Calculated properties

We ran LMBJ on niobium(V) oxide (Nb2O5) in C2/m ([100]–[010] shear strain: +3.38%) and found that its theoretical Eg^dir is 3.674 eV. Experiment gives unstrained Nb2O5 (orthorhombic T-phase, Pbam) a band gap of 3.42 eV (powder, UV-vis spectroscopy).
When Cd2Ge3O8 in C2/m (uniaxial [100] strain of +2.4%, laterally clamped) is calculated with hybrid DFT (HSE06), the theoretical Eg^dir is 3.428 eV.